Calculated properties

AsTe (space group Fm$\bar{3}$m), ε$_{biax}$ = -0.5% in the (001) plane / rev-vdW-DF2 / theoretical bandgap: 0.00 eV
La$_4$LuSc$_3$Si$_4$ (space group C2/m) / r²SCAN / theoretical bandgap: 0.00 eV
O$_6$PbSrZr$_2$ (space group Amm2), in the BaSrZr$_2$O$_6$ lattice / GGA-PBEsol / theoretical bandgap: 3.41 eV
O$_6$TiZn$_2$Zr (space group R3) / GGA-PBE / theoretical bandgap: 3.26 eV
CoFe$_2$MnPd$_8$ (space group Pmm2) / GGA-PBE / theoretical bandgap: 0.00 eV
CrMg$_2$MoO$_8$ (space group Amm2) / HSE (remark: doubtful: the run may have ended in a false, metastable or unconverged electronic or spin state) / theoretical bandgap: 3.89 eV
Cd$_2$STe (space group P6$_3$mc), P3m1 atomic arrangement with 50% mixed pairs / r²SCAN / theoretical bandgap: 0.46 eV
O$_2$SnZn (space group P4mm), at a pressure of 0.5 GPa / DFT-LDA / theoretical bandgap: 0.00 eV
Nb4CN3 (space group Cmmm), +2.25% shear strain between [001] and [010] / AM05 / theoretical bandgap: 0.00 eV
anatase HfO2 (space group I41/amd) / rev-vdW-DF2 / theoretical bandgap: 4.45 eV; vs expt.: HfO2 (amorphous): band gap = 5.7 eV (electron energy loss spectroscopy)
AlBN$_2$ (space group P3m1) / r²SCAN / theoretical bandgap: 4.63 eV
BaHfO$_6$SnSr (space group F$\bar{4}$3m) / GGA-PBE / theoretical bandgap: 4.18 eV
antimony sulfide bromide (space group Pnma), ε$_{biax}$ = +0.75% in the (001) plane / PBE+D4 / theoretical bandgap: 1.58 eV; vs expt.: unstrained SbSBr (Pnma): optical gap = 2.2 eV (approximate, light absorption)
SSeZn$_2$ (space group P3m1) / DFT-LDA / theoretical bandgap: 1.14 eV
Pb3GeSn2 (space group Cm) / r²SCAN / theoretical bandgap: 0.00 eV
alpha-aluminium hydride / GW (G0W0@PBE) / theoretical bandgap: 4.20 eV; vs expt.: optical gap = 3.72 eV (powder, UV-vis diffuse reflectance absorption edge)
TaNbAsP (space group Imm2), -0.8% biaxial strain in the (100) plane / GGA-PBE / theoretical bandgap: 0.00 eV
Cr$_4$LiO$_8$Sb (space group Imm2) / GGA-PBEsol / theoretical bandgap: 0.89 eV
Al$_2$HfO$_6$Sr (space group R32) / revPBE / theoretical bandgap: 3.72 eV
CaMnPb$_2$ (space group I$\bar{4}$m2), +2% biaxial strain parallel to (001), zero out-of-plane strain / GGA-PBE / theoretical bandgap: 0.00 eV
barium metagermanate (space group Amm2) / GW (G0W0@PBEsol) / theoretical bandgap: 2.51 eV
CdCo$_4$HgO$_8$ (space group F$\bar{4}$3m) / GGA-PBEsol / theoretical bandgap: 0.42 eV
CaZn2P2 (space group P-3m1), +2% biaxial strain in the (0001) plane, other dimensions held / PBEsol0 / theoretical bandgap: 2.02 eV
F$_2$NaRb (space group R$\bar{3}$m) / r2SCAN+D3(BJ) / theoretical bandgap: 6.68 eV
wurtzite boron monophosphide (space group P6$_3$mc), ε$_{biax}$ = +1% in the (0001) plane / GGA-PBE / theoretical bandgap: 1.16 eV; vs expt.: unstrained BP (phase not stated): band gap = 2.1 eV (approximate value)
Ta3Zr3Sb2 (space group Pmm2), on the lattice of Ta3Nb3Sb2 / r²SCAN / theoretical bandgap: 0.00 eV
theta-Ni2Si (space group P63/mmc), at 10 GPa / vdW-DF-cx / theoretical bandgap: 0.00 eV; vs expt.: Ni2Si (Pnma) at ambient pressure: band gap = 0 eV (metallic, no gap)
AsB$_3$GaN$_3$ (space group Pmm2) / PBE0@PBE / theoretical bandgap: 2.09 eV
AsPSe$_8$Y$_2$ (space group I$\bar{4}$m2) / PW91 / theoretical bandgap: 0.00 eV
Mn$_2$SeTe (space group P$\bar{6}$m2), ε$_{biax}$ = -1% in the (11$\bar{2}$0) plane / BLYP / theoretical bandgap: 0.00 eV; vs expt.: Mn2SeTe (alloy, P63mc): band gap = 2.7 eV (film, UV-visible optical transmission)
MoS$_4$W, two-dimensional crystal / HSE / theoretical bandgap: 2.42 eV
fergusonite lanthanum orthoniobate (space group C2/c), ε$_{biax}$ = +3% in the (001) plane / HSE06@PBE / theoretical bandgap: 6.02 eV; vs expt.: LaNbO4 (C2/c): optical gap = 4.35 eV (from a fit that allows for excitons, at an unstated temperature, by diffuse reflectance, on a powder)